compound  space group  measured  method  result
Mo2Rh9Ir  P-1  -  r²SCAN  ρλ product along the least favorable axis 12.0 ×10⁻¹⁶ Ω m²
monoclinic Ge2SeS  P2_1/m  Ge2SeS (alloy, Pnma): smallest direct gap 1.38 eV (polarised absorption and photoreflectance), band gap 1.38 eV (polarised absorption and photoreflectance)  HSE  calculated direct band gap 1.57 eV; calculated band gap with SOC 1.53 eV
FeSiO3 orthopyroxene  -  -  HSE  maximum magnitude of the atomic-sphere moment μ(Fe) 3.49 Bohr magnetons
CsCuBrCl  Cmcm  -  r2SCAN+rVV10  electron effective mass along a 0.26 mₑ; electron effective mass along b 0.41 mₑ; electron effective mass along [001] 0.43 mₑ